Computed values

rhombohedral NbCuF6 (R-3); r2SCAN; net magnetic moment μ: 0.00 μB per atom
tetragonal PdCaF4 (I4/mcm); r2SCAN; E_f: -2.82 eV/atom
LaTcSi (P4/nmm); r2SCAN; calculated density: 6.68 g/cm3; formation energy ΔEcp relative to the most competing phases: -18 meV atom⁻¹; E_coh per atom: 5.58 eV/atom; DOS(EF): 0.54 per eV per atom
crystalline NbMo (B2) at Mo-richness level 0.28; PBE (five facets); avg. surface energy: 2.33 J/m²; work function spread: 337 meV; mean surface stress ⟨f⟩: 1.75 N/m
TmAsO4 (I41/amd); r2SCAN; cell volume per atom: 12.6 Å^3/atom
B1 scandium phosphide; PBE; cell volume per atom: 18.7 Å^3/atom [experimental value: volume = 18.74 Å³/atom (diffraction)]
TaSe2I2 (P-1); DD-r2SCANH with spin-orbit coupling; lowest direct band-to-band transition energy minus band gap in DD-r2SCANH: 0.10 eV
orthorhombic CdBrCl (Pna2_1); r2SCAN+rVV10; calculated density: 4.81 g/cm3; formation energy ΔEcp relative to the most competing phases: 40 meV atom⁻¹; E_coh per atom: 2.57 eV/atom
Heusler PbPd2Y (Fm-3m); r2SCAN+rVV10; calculated density: 10.72 g/cm3; formation energy ΔEcp relative to the most competing phases: 7 meV atom⁻¹; E_coh per atom: 4.83 eV/atom; DOS(EF): 0.46 per eV per atom
tetragonal ZnMg2F6 (P4_2/mnm); r2SCAN; calculated density: 3.80 g/cm3; formation energy ΔEcp relative to the most competing phases: 1 meV atom⁻¹; E_coh per atom: 4.55 eV/atom
hexagonal AuBO3 (P6_3/mmc); HSE06; calculated smallest direct gap: 2.44 eV
LiBO2 (I-42d); r2SCAN; calculated density: 2.90 g/cm3; formation energy ΔEcp relative to the most competing phases: -25 meV atom⁻¹; E_coh per atom: 5.92 eV/atom [experimental value: LiBO2 (P21/c): density = 2.18 g/cm³]